First-principles data

powellite (calcium molybdate) / SCAN / bulk modulus 85 GPa [experimental value: bulk modulus = 82 GPa (high-pressure X-ray diffraction)]
MnB4 (manganese tetraboride) [P2_1/c, monoclinic] / revTPSS / bulk modulus 292 GPa [experimental value: bulk modulus = 254 GPa (monoclinic, Peierls-distorted, synchrotron powder X-ray diffraction in diamond anvil cell)]
cubanite (CuFe2S3) [Pnma] / rev-vdW-DF2 / bulk modulus 67 GPa [experimental value: bulk modulus = 55.3 GPa (orthorhombic cubanite, single crystal, 300 K, single-crystal X-ray compression)]
LuMnO3 (lutetium manganite) [P6_3cm, hexagonal] / BEEF-vdW / bulk modulus 152 GPa
phenakite (beryllium silicate) / optB88-vdW / bulk modulus 181 GPa [experimental value: bulk modulus = 201 GPa (high-pressure X-ray diffraction)]
bertrandite (Be4Si2O9H2) / revPBE / bulk modulus 77 GPa [experimental value: bulk modulus = 70 GPa (bertrandite, single crystal, isothermal, static compression)]
EuB6 (europium hexaboride) [Pm-3m, cubic] / r2SCAN+rVV10 / bulk modulus 160 GPa [experimental value: bulk modulus = 167 GPa (200 K, from elastic constants)]
hcp Hf [P63/mmc] / GGA-PBEsol / bulk modulus 114 GPa [experimental value: bulk modulus = 109 GPa]
MnP-type nickel monosilicide / GGA-PBE / bulk modulus 167 GPa [experimental value: bulk modulus = 165 GPa (powder, 300 K, synchrotron X-ray diffraction in a diamond anvil cell)]
kagome Bi5Ti3Cs / PBEsol, Reuss's bound at 300 K, on the crystal relaxed again in that / bulk modulus 14 GPa
chalcopyrite silver gallium selenide / rVV10 / bulk modulus 50 GPa [experimental value: bulk modulus = 59.8 GPa (chalcopyrite)]
2H-molybdenum diselenide / BEEF-vdW, Reuss's bound, as under hydrostatic pressure / bulk modulus 13 GPa [experimental value: bulk modulus = 45.7 GPa (2H, high-pressure X-ray diffraction)]